Task: estimate the DFT (PBE) result for Sc<sub>5</sub>N<sub>4</sub>P (I4/m, No. 87) ((001) biaxial strain, ε = +1.5%).
Answer: ε<sub>zz</sub> (z normal to the (001) plane) -0.753 %

Q: What does DFT (PBE) give for InGaO<sub>3</sub> (C2/m, No. 12) (pressure: 16 GPa)?
A: The reciprocal of the direction-averaged inverse hole effective mass is 1.929 m0.

Q: What does DFT (PBE) give for Cd<sub>5</sub>PbS<sub>6</sub> (Cm, No. 8) (lattice parameters set to Cd<sub>5</sub>HgS<sub>6</sub> values)?
A: The effective mass of electrons is 0.30 m0.

Q: What does DFT (r2SCAN) give for hexagonal gallium(III) phosphide?
A: The polycrystalline shear modulus in the Voigt-Reuss-Hill approximation is 55.30 GPa, the Young's modulus E in the Hill approximation is 137.8 GPa, the elastic stiffness c11 is 171.0 GPa, the elastic stiffness c12 is 57.95 GPa and the elastic stiffness c13 is 38.93 GPa.
Measurements on GaP (F-43m) find a shear modulus of 55.3 GPa (isotropic average of measured elastic constants) and a Young's modulus of 140 GPa.

Task: estimate the DFT (PBE) result for MgZn<sub>2</sub>In<sub>2</sub>O<sub>6</sub> (R3m, No. 160) ((0001) biaxial strain, ε = +0.8%).
Answer: energy relative to the unstrained structure 1.297 meV per atom and average in-plane stress (σ<sub>xx</sub> + σ<sub>yy</sub>)/2 (tensile > 0) 1.995 GPa

Task: estimate the DFT (PBE) result for tungsten dinitride (P6<sub>3</sub>/mmc, No. 194) (+2.4% [0001] uniaxial strain, lateral dimensions fixed) (remark: without LO-TO splitting).
Answer: highest optical phonon frequency at Γ 984 cm^-1

Q: What does DFT-LDA give for BaCaHf<sub>2</sub>O<sub>6</sub> (P4/mmm, No. 123) (pressure: 10 GPa)?
A: The calculated bandgap is 3.54 eV.

Q: What does DFT (PBEsol) give for pyrochlore bismuth pyrostannate (Fd-3m, No. 227)?
A: The volume is 13.6 Å³ per atom.

Task: estimate the DFT (PBE) result for a 2D slab of BiInSe<sub>2</sub>Te (in-plane ε<sub>xx</sub> = ε<sub>yy</sub> = -1%).
Answer: calculated bandgap 0.90 eV

Q: What does GFN1-xTB (tight binding) give for W<sub>3</sub>MoS<sub>8</sub> (Imm2, No. 44) (-3% uniaxial strain parallel to [100])?
A: The calculated E<sub>g</sub> (direct) is 1.736 eV.
When Mo0.25W0.75S2 (alloy, P63/mmc) is measured, the band gap is 2.27 eV (1 layer, 300 K, scanning tunnelling spectroscopy).

Task: estimate the DFT (PBE) result for Be<sub>4</sub>TeO<sub>7</sub> (F-43m, No. 216) ((111) biaxial strain, ε = -1%).
Answer: calculated bandgap 1.24 eV

Q: What does DFT (PBEsol) give for SrPbTi<sub>2</sub>O<sub>6</sub> (P4mm, No. 99)?
A: The unit-cell parameter a is 5.509 Å, the lattice parameter c is 3.985 Å, the crystallographic density D<sub>x</sub> is 6.681 g cm⁻³ and the ⟨d<sub>NN</sub>⟩ is 2.038 Å.

Q: What does SevenNet-0 (machine-learned potential) give for Co<sub>4</sub>GeSi<sub>3</sub> (Pmc2<sub>1</sub>, No. 26)?
A: The volume is 12.1 Å³ per atom.

Task: estimate the DFT (r2SCAN) result for CrPbSTe (R3m, No. 160) (remark: not the ground state).
Answer: volume 24.2 Å³ per atom

Task: estimate the r2SCAN+D4 result for In2TeP (Imma) (at 8 GPa).
Answer: DOS near E<sub>F</sub> (about ±0.2 eV) 0.165 states/eV per atom

Task: estimate the PBE+D3(BJ) result for α-magnesium dichloride.
Answer: volume 22.1 Å³ per atom
Measurements on it find a volume of 21.88 Å³/atom (diffraction).

Task: estimate the DFT (PBEsol) result for NiCu<sub>8</sub>Sb<sub>3</sub> (I-4m2, No. 119).
Answer: unit-cell parameter a 3.824 Å, lattice parameter c 22.95 Å, crystallographic density D<sub>x</sub> 9.228 g cm⁻³, ⟨d<sub>NN</sub>⟩ 2.677 Å, shortest Sb–neighbor distance in the first coordination shell 2.646 Å and longest center-to-vertex distance in the Sb coordination polyhedron 2.737 Å

Q: What does DFT (r2SCAN) give for MgCdS<sub>2</sub> (R-3m, No. 166) (pressure: 12 GPa)?
A: The volume strain ε<sub>V</sub> is -10.82 %.

Q: What does DFT (PBEsol) give for Sc2Cd3SnO8 (Cm) (+2% uniaxial strain along [001])?
A: The reciprocal of the direction-averaged inverse hole effective mass is 3.972 m0, the energy relative to the unstrained structure is 1.455 meV per atom and the uniaxial stress σ (positive in tension) is 1.843 GPa.

Q: What does PBE+D3(BJ) give for Ti<sub>2</sub>VS<sub>2</sub>Se<sub>4</sub> (P3m1, No. 156) (+1.5% [1-100] uniaxial strain, lateral dimensions fixed)?
A: The DOS near E<sub>F</sub> (about ±0.2 eV) is 0.355 states/eV per atom, the spin polarization P close to the Fermi level is 26.37 %, the largest on-site spin moment is 1.053 μB, the energy relative to the unstrained structure is 1.341 meV per atom and the uniaxial stress σ (positive in tension) is 1.758 GPa.

Task: estimate the DFT-LDA result for SbVSe4 (P-6m2) (-0.5% uniaxial strain along [11-20]).
Answer: DOS near E<sub>F</sub> (about ±0.2 eV) 0.512 states/eV per atom, spin polarization P close to the Fermi level -30.68 % and largest on-site spin moment 0.980 μB

Q: What does vdW-DF-cx give for SnGe3O8 (Immm) (remark: doubtful: it includes the strain energy of another functional's geometry)?
A: The formation enthalpy is -1.64 eV per atom.

Q: What does PET-OMAD-S (machine-learned potential) give for ZrNb2PdSi4 (Pm)?
A: The polycrystalline shear modulus in the Voigt-Reuss-Hill approximation is 50.90 GPa and the Young's modulus E in the Hill approximation is 138.1 GPa.

Q: What does PBE0 give for CaMgZnN<sub>2</sub> (P2/c, No. 13) (lattice parameters set to SrMgZnN<sub>2</sub> values)?
A: The calculated E<sub>g</sub> (direct) is 2.575 eV.
In experiments on unstrained CaMgZnN2 (alloy, P-3m1), the band gap is 2.45 eV (300 K, band-to-band photoluminescence peak).

Task: estimate the DFT (r2SCAN) result for CdZnSSe (P3m1, No. 156) ((0001) biaxial strain, ε = +0.75%).
Answer: volume 24.3 Å³ per atom

Q: What does MACE-MPA-0 (machine-learned potential) give for cadmium(II) oxide (F-43m, No. 216) ((110) biaxial strain, ε = +1%) (remark: without LO-TO splitting)?
A: The highest optical phonon frequency at Γ is 306 cm^-1.
As measured, unstrained CdO (rocksalt, Fm-3m) has a highest zone-centre phonon of 262 cm⁻¹ (infrared measurements).

Task: estimate the PET-OMat-S (machine-learned potential) result for NiSi (Pmmn) (+1.5% uniaxial strain along [010]).
Answer: energy relative to the unstrained structure 0.690 meV per atom and uniaxial stress σ (positive in tension) 1.372 GPa

Q: What does PET-MAD-S 1.6 (machine-learned potential) give for AlBN<sub>2</sub> (P3m1, No. 156) ([1-100], [11-20] shear strain component = +0.75%)?
A: The energy relative to the unstrained structure is 0.185 meV per atom and the shear stress σ<sub>s</sub> is 1.015 GPa.

Task: estimate the GW (G0W0 from PBE) result for zinc-blende GaN (F-43m).
Answer: calculated E<sub>g</sub> (direct) 2.337 eV
As measured, it has a band gap of 3.23 eV (zincblende, direct, modulated photoreflectance).

Task: estimate the GW (G0W0 from PBE) result for Ga2PAs (P3m1).
Answer: calculated bandgap 1.56 eV
When GaP0.5As0.5 (alloy, F-43m) is measured, the band gap is 2.05 eV.

Q: What does MACE-MPA-0+D3(BJ) (machine-learned potential) give for AgAl<sub>5</sub>Se<sub>8</sub> (F-43m, No. 216) ((001) biaxial strain, ε = -3%)?
A: The energy relative to the unstrained structure is 6.006 meV per atom and the average in-plane stress (σ<sub>xx</sub> + σ<sub>yy</sub>)/2 (tensile > 0) is -1.583 GPa.

Task: estimate the HSE06@PBE result for Ge<sub>2</sub>SSe<sub>3</sub> (C2, No. 5) ((100) biaxial strain, ε = +1%).
Answer: calculated E<sub>g</sub> (direct) 2.717 eV